{"compound": "YRu₂Si₂", "space_group": "I4/mmm", "method": "PBEsol", "second-order elastic constant C33 [GPa]": 242.4, "second-order elastic constant C44 [GPa]": 75.68, "Hill-averaged Poisson ratio": 0.283, "vL (polycrystal) [km s⁻¹]": 6.225, "vt (polycrystal) [km s⁻¹]": 3.422, "Debye temperature ΘD from the average sound velocity [K]": 448.2}
{"compound": "calcium hexaboride (CaB₆)", "space_group": "Pm3̄m", "method": "PBE", "compression modulus [GPa]": 150, "expt.": "bulk modulus 170 GPa (powder, synchrotron XRD in a diamond anvil cell at room temperature)"}